First-principles data

[HSE] TiZn2Sn [P4/mmm]: average volume per atom = 16.7 A^3/atom
[SevenNet-l3i5 (machine-learned potential)] MnP-type NiSi [Pnma], +2% uniaxial strain along [100], other dimensions held (remark: without LO-TO splitting): top zone-centre optical mode = 343 cm-1; vs measured: NiSi (Pnma): highest zone-centre phonon = 398 cm⁻¹ (film, Raman scattering at room temperature)